DFT results

Pt3Rh in Pm-3m, at 6 GPa by HSE12s+SOC → theoretical band gap 0.00 eV
alpha-KrF2 in I4/mmm, at 2 GPa by r2SCAN+D3(BJ) → theoretical band gap 3.38 eV
tetragonal CaRhMnSi2 in No. 119 by r2SCAN → theoretical band gap 0.00 eV
α-Ti in P63/mmc, -1.2% biaxial strain in the (10-10) plane by LDA (VWN) → theoretical band gap 0.00 eV [experiment: unstrained Ti (P63/mmc): band gap = 0 eV (a metal, no gap)]
tetragonal Sc3Ni2Hg in No. 123 by PBEsol → theoretical band gap 0.00 eV
TiRhCoZn in F-43m, at 20 GPa by HSE06 → theoretical band gap 0.00 eV
SnS in Cmc21 by PBE0 → theoretical band gap 2.01 eV [experiment: SnS (phase not stated): band gap = 1.11 eV (single crystal, 77 K, indirect, infrared transmission)]
orthorhombic NbTi in No. 65, cell parameters taken from NbAl by LDA → theoretical band gap 0.00 eV
cubic SrCaAuAg in No. 216 by r2SCAN → theoretical band gap 0.00 eV
tetragonal CsLiCl2 in No. 129 by PBEsol0 → theoretical band gap 6.95 eV
ZnS in P3m1, +5.4% shear strain between [0001] and [1-100] by r2SCAN → theoretical band gap 2.63 eV [experiment: unstrained ZnS (zincblende, F-43m): band gap = 3.66 eV (300 K)]
chalcopyrite CuGaS2 in No. 122, ε_biax = -1.5% in the (001) plane by evGW0@PBEsol → theoretical band gap 1.94 eV [experiment: unstrained CuGaS2 (I-42d): band gap = 2.4 eV]
monoclinic SrH4O2Cl2 in No. 12 by HSEsol (remark: doubtful: it relaxed to a cell whose proportions differ from the given one's by over 8%) → theoretical band gap 6.83 eV
rhombohedral CdZnTe2 in No. 160 by MS1 → theoretical band gap 0.94 eV
monoclinic CuSn in No. 10 by HISS → theoretical band gap 0.00 eV
orthorhombic WInO4 in No. 65, ε_biax = +3% in the (001) plane by vdW-DF-cx → theoretical band gap 0.00 eV
ZrTi2N3 in R32 by HSE06 → theoretical band gap 0.00 eV
In4GaN5 in Imm2 by HISS → theoretical band gap 1.48 eV [experiment: Ga0.2In0.8N (alloy, P63mc): band gap = 0.98 eV (film, 10 K, photoluminescence)]
monoclinic Ag2In2TeS3 in No. 5 by mTASK → theoretical band gap 1.51 eV
orthorhombic Nb2VAlN2 in No. 44 by v2-sregTM → theoretical band gap 0.00 eV
monoclinic TlSbF4 in No. 5, cell parameters taken from TlAsF4 by HSE06 → theoretical band gap 4.87 eV
1T-PtS2 in P-3m1, +3% biaxial strain in the (10-10) plane, other dimensions held by HISS → theoretical band gap 1.77 eV [experiment: unstrained PtS2 (P-3m1): band gap = 0.7 eV (powder, quoted from Hulliger)]
orthorhombic Bi2O2S in No. 58 by OFR2 → theoretical band gap 0.88 eV
rhombohedral In4NAs3 in No. 160, ε_biax = -2.4% in the (0001) plane by PBEsol → theoretical band gap 0.00 eV
orthorhombic CdZn4S3Te2 in No. 44 by TASK → theoretical band gap 1.99 eV
trigonal SiC in No. 156, ε_biax = +1.5% in the (11-20) plane by HSE06 → theoretical band gap 2.48 eV [experiment: unstrained SiC (phase not stated): band gap = 2.9 eV]
cubic Sc6Ga2O in No. 225 by PBEsol → theoretical band gap 0.00 eV
hexagonal BN, ε = +3.6% along [1-100], all other strain components zero by evGW0@r2SCAN → theoretical band gap 5.88 eV [experiment: unstrained BN (h-BN, P63/mmc): band gap = 5.9 eV (approximate)]
orthorhombic CsKPdI4 in No. 47 by PBEsol → theoretical band gap 0.94 eV
rhombohedral CdZn3O4 in No. 160 by HISS → theoretical band gap 2.43 eV [experiment: CdZn3O4 (alloy, P63mc): band gap = 2.46 eV (film, near-band-edge luminescence)]
trigonal Al3PSb2 in No. 156 by r2SCAN0 → theoretical band gap 1.91 eV
La6N4SeS in C2/m by PBEsol → theoretical band gap 0.00 eV